Simulation summary

CdGa2S3Se in P1 | GGA-PBEsol | formation energy: -0.68 eV/atom
SrTe in P63/mmc | GGA-PBEsol | volume: 36.6 Å³/atom
CrSe4V in P2/m | BEEF-vdW (remark: doubtful: it includes the strain energy of another functional's geometry) | energy of mixing from VSe2 and CrSe2 in the P-3m1 structure: 11.61 meV/atom
AsBa2 in I4/mmm, +1.5% biaxial strain in the (100) plane | MACE-MPA-0 (machine-learned potential) | volume: 39.6 Å³/atom [experiment: unstrained AsBa2 (I4/mmm): volume 38.07 Å³/atom (diffraction)]
MgB2SeS3 in Cm, +1.5% biaxial strain in the (100) plane | HSE06+BSE | binding energy of the lowest direct exciton: 0.266 eV | refractive index at 589 nm with excitons: 2.455
LaTaSbO in P4/nmm | GGA-PBEsol | volume: 20.8 Å³/atom
BaMg2Sb2 in I4/mmm | GGA-PBEsol | volume: 29.8 Å³/atom [experiment: BaMg2Sb2 (P-3m1): volume 31.92 Å³/atom (diffraction)]
AgCs2LiO4Th in Cm | MACE-MPA-0 (machine-learned potential) | lowest optical phonon at the zone centre (negative if imaginary): 41.78 cm⁻¹